DFT results

DFT-r2SCAN gives ceria (CeO2) (space group Fm-3m) a cell volume per atom of 13.4 Å³/atom. In the lab, it shows a volume of 13.19 Å³/atom (295 K, diffraction).
vdW-DF2 predicts that CaAgRhH6 (space group F-43m) (+0.75% uniaxial strain along [001]) has a cell volume per atom of 10.5 Å³/atom.
r²SCAN+D3(BJ) predicts that hexagonal xenon (Xe) (space group P63/mmc, #194) (pressure: 1.5 GPa) has a cell volume per atom of 48.8 Å³/atom.
GAM predicts that tetragonal Rb2SnCl4Br2 (space group I4/mmm, #139) has a cell volume per atom of 32.5 Å³/atom.
PET-MAD-S 1.6+D3(BJ) (machine-learned potential) gives rhombohedral Sc4In2AlN7 (space group R3m, #160) a cell volume per atom of 11.1 Å³/atom.
MS2 gives trigonal PbGe8Si3 (space group P3m1, #156) (pressure: 1 GPa) a cell volume per atom of 23.0 Å³/atom.
PET-OMAD-S (machine-learned potential) gives cubic lithium (Li) (space group Im-3m, #229) (uniaxially strained by -1.2% along [001]) a cell volume per atom of 20.2 Å³/atom. In the lab, unstrained Li (Im-3m) shows a volume of 21.63 Å³/atom (293 K, diffraction).
DFT-r2SCAN predicts that hexagonal zinc selenide (uniaxially strained by +2% along [1-100]) has a cell volume per atom of 22.9 Å³/atom. In experiments on unstrained ZnSe (P63mc), the volume is 22.39 Å³/atom (diffraction).
DFT-PBEsol gives Mo4Rh3Pt (space group Fmm2) a cell volume per atom of 14.4 Å³/atom.
DFT-r2SCAN gives MoNi2Al (space group P4/mmm) a cell volume per atom of 12.3 Å³/atom.
PBEsol+D3 gives BaSe2S (space group P-421m) a cell volume per atom of 25.9 Å³/atom.
DFT (LDA) predicts that cubic MgCu2Sn (space group Fm-3m, #225) has a cell volume per atom of 15.1 Å³/atom.
PET-OMat-S (machine-learned potential) predicts that Ag2ZnGeS2Se2 (space group Fmm2) has a cell volume per atom of 23.8 Å³/atom.
DFT-PBEsol gives TaVAl (space group Imma) a cell volume per atom of 15.1 Å³/atom.
TM gives Ru2Ni (space group P-3m1) a cell volume per atom of 12.7 Å³/atom.
DFT-HSE06 gives K2SnMg2Te4 (space group C2/m) a cell volume per atom of 35.1 Å³/atom.
DFT-r2SCAN predicts that monoclinic LaRhGa (space group C2/m, #12) has a cell volume per atom of 21.5 Å³/atom.
DFT-PBEsol gives orthorhombic V2Ni2PtPd (space group Pmm2, #25) ((100) in-plane biaxial strain of -1%) a cell volume per atom of 12.4 Å³/atom.
PET-OMat-S (machine-learned potential) gives orthorhombic ZrAl (space group Pnma, #62) a cell volume per atom of 19.5 Å³/atom.
vdW-DF-cx predicts that trigonal ordered Mg0.25Hg0.75S (space group P3m1, #156) has a cell volume per atom of 24.8 Å³/atom.
HISS gives orthorhombic Cu2In (space group Cmcm, #63) ((001) in-plane biaxial strain of +1.5%) a cell volume per atom of 15.5 Å³/atom.
r²SCAN+D3(BJ) predicts that 1T-HfSe2 (space group P-3m1) has a cell volume per atom of 25.1 Å³/atom.
DFT-r2SCAN predicts that orthorhombic Nb2PtSi2 (space group Immm, #71) has a cell volume per atom of 15.3 Å³/atom.
DFT-r2SCAN predicts that rhombohedral AgRhS2 (space group R3m, #160) has a cell volume per atom of 18.1 Å³/atom.